DFT results

Experimentally, unstrained CdSe (P63mc) has a volume of 28.05 Å³/atom (diffraction). According to DFT (PBEsol), cadmoselite (cadmium(II) selenide) (uniaxially strained by +2% along [1-100]) has a volume of 28 Å³ per atom.